We ran DFT (r2SCAN) on orthorhombic Ag2AuIn5Bi (Ima2) and found that its bulk modulus is 61 GPa. We ran r2SCAN+rVV10 on tetragonal TlSb4F13 (I-4) and found that its bulk modulus is 27 GPa. When orthorhombic potassium niobate is calculated with r2SCAN+rVV10, the bulk modulus is 141 GPa. Experiment gives KNbO3 (Amm2) a bulk modulus of 142 GPa (high-pressure X-ray diffraction). When CsK2Au3Bi2 (R-3m) is calculated with r2SCAN+rVV10, the bulk modulus is 23 GPa.